RbC2O2 (P-1, no. 2), As_C center, 1 in 12 by hybrid DFT (HSE06) → calculated widest DOS gap near the Fermi level EF 2.078 eV, calculated gap between the highest occupied and lowest unoccupied levels 1.490 eV, net spin magnetic moment per cell 1 μ_B, largest local magnetic moment (spin contribution) 0.168 μ_B
orthorhombic lanthanum tantalate, Ce_Ta center, 1 in 4 by hybrid DFT (HSE06) → calculated widest DOS gap near the Fermi level EF 2.270 eV, calculated gap between the highest occupied and lowest unoccupied levels 1.923 eV, net spin magnetic moment per cell 1 μ_B, largest local magnetic moment (spin contribution) 0.488 μ_B
Al4As3Sb (I-42m, no. 121), Bi_Sb center, 1 in 4 by r2SCAN+D3(BJ) → calculated widest DOS gap near the Fermi level EF 1.400 eV, calculated gap between the highest occupied and lowest unoccupied levels 1.400 eV
K2TaNbO6 (Cm, no. 8) by DFT (PBEsol) → calculated widest DOS gap near the Fermi level EF 2.067 eV, calculated gap between the highest occupied and lowest unoccupied levels 2.067 eV; vs measured: KTa0.5Nb0.5O3 (alloy): band gap = 3.6 eV
MgVO3 (Cmcm) by v2-sregTM (remark: doubtful) → calculated widest DOS gap near the Fermi level EF 2.044 eV
CuIrS2 (P2_1/m, no. 11), Ti_Ir center, 1 in 8 by LC-ωPBE (remark: doubtful: the cell isn't fully relaxed) → calculated widest DOS gap near the Fermi level EF 6.962 eV, calculated gap between the highest occupied and lowest unoccupied levels 6.962 eV, net spin magnetic moment per cell 1 μ_B, largest local magnetic moment (spin contribution) 0.872 μ_B
YAgS2 (P3m1) by DFT (r2SCAN) → calculated widest DOS gap near the Fermi level EF 2.506 eV, calculated gap between the highest occupied and lowest unoccupied levels 2.506 eV
ZrVI6 (P-31m) by r2SCAN+D3(BJ) (remark: not the ground state) → calculated widest DOS gap near the Fermi level EF 0.697 eV, calculated gap between the highest occupied and lowest unoccupied levels 0.697 eV
In4Ga4S3Se5 (P3m1, no. 156), neutral Vac_S center (site 3 of 3), 48-atom cell by DFT (LDA) → calculated widest DOS gap near the Fermi level EF 0.295 eV, calculated gap between the highest occupied and lowest unoccupied levels 0.295 eV
antiferrodistortive strontium titanate, Ni_Ti center, 1 in 8 by DFT (r2SCAN) → calculated widest DOS gap near the Fermi level EF 0.697 eV, calculated gap between the highest occupied and lowest unoccupied levels 0.537 eV; vs measured: undoped SrTiO3 (perovskite, I4/mcm): band gap = 3.22 eV (single crystal, 8 K, photoluminescence)
GeC (germanium carbide) (P6_3/mmc, no. 194) by HSE12 → calculated widest DOS gap near the Fermi level EF 1.261 eV, calculated gap between the highest occupied and lowest unoccupied levels 1.261 eV
aluminate sodalite Cd4Al6O12Te, Hg_Al center, 1 in 12 by N12-SX → calculated widest DOS gap near the Fermi level EF 2.017 eV, calculated gap between the highest occupied and lowest unoccupied levels 1.479 eV, net spin magnetic moment per cell 1 μ_B, largest local magnetic moment (spin contribution) 0.237 μ_B
Ag3NO3Se (R3c, no. 161), Sn_Se center, 1 in 4 by SCAN+rVV10 → calculated widest DOS gap near the Fermi level EF 0.473 eV, calculated gap between the highest occupied and lowest unoccupied levels 0.000 eV
In3SeF7, Cl substituting for F (site 1 of 3) in a sheet, 1 in 21 by hybrid DFT (HSE06) → calculated widest DOS gap near the Fermi level EF 4.451 eV, calculated gap between the highest occupied and lowest unoccupied levels 4.451 eV
Pb7S2Se2Te3 (P-1) by HISS → calculated widest DOS gap near the Fermi level EF 0.979 eV, calculated gap between the highest occupied and lowest unoccupied levels 0.979 eV
NbSn3S8, Zr_Nb center in a sheet, 1 in 4 by hybrid DFT (HSE06) → calculated widest DOS gap near the Fermi level EF 0.703 eV, calculated gap between the highest occupied and lowest unoccupied levels 0.000 eV
CsRbHgTe (F-43m), As substituting for Te, 1 in 8 by DFT (r2SCAN) → calculated widest DOS gap near the Fermi level EF 1.490 eV, calculated gap between the highest occupied and lowest unoccupied levels 0.000 eV
InSb3S2Te4 (P1, no. 1), neutral S_Te center (next to 1 S, 3 Sb and 2 Te), 30-atom cell by rVV10 → calculated widest DOS gap near the Fermi level EF 0.322 eV, calculated gap between the highest occupied and lowest unoccupied levels 0.322 eV
Al8P6AsSb (Amm2, no. 38), neutral H_i center, 32-atom cell by TASK → calculated widest DOS gap near the Fermi level EF 1.741 eV, calculated gap between the highest occupied and lowest unoccupied levels 0.000 eV
Ba6Ni2SiO7 (P1), far pair by hybrid DFT (HSE06) → calculated widest DOS gap near the Fermi level EF 1.436 eV, calculated gap between the highest occupied and lowest unoccupied levels 1.436 eV, net spin magnetic moment per cell 6 μ_B, largest local magnetic moment (spin contribution) 1.532 μ_B, pair association energy (negative favors association) -4.766 eV
TaS4 (C2/c), Sb substituting for S (site 4 of 4), 3.12% Sb by r2SCAN+D3(BJ) → calculated widest DOS gap near the Fermi level EF 0.332 eV, calculated gap between the highest occupied and lowest unoccupied levels 0.000 eV
SrO2 (strontium peroxide) (Cmcm, no. 63) by GW (G0W0@HSE06) → calculated widest DOS gap near the Fermi level EF 5.696 eV, calculated gap between the highest occupied and lowest unoccupied levels 5.696 eV
GaAlBAs3 (Cm, no. 8), neutral Vac_As center (site 2 of 3), 36-atom cell by AM05 (remark: doubtful: the moment doesn't fit the electron count, so bands are partly filled on this k-mesh) → calculated widest DOS gap near the Fermi level EF 0.400 eV, calculated gap between the highest occupied and lowest unoccupied levels 0.000 eV
ZrS3 (P21/m), Pb substituting for Zr, 1 in 8 by rVV10 (remark: doubtful: the moment doesn't fit the electron count, so bands are partly filled on this k-mesh) → calculated widest DOS gap near the Fermi level EF 0.732 eV, calculated gap between the highest occupied and lowest unoccupied levels 0.000 eV; vs measured: undoped ZrS3 (ZrSe3 type, P21/m): optical gap = 2.2 eV (optical absorption)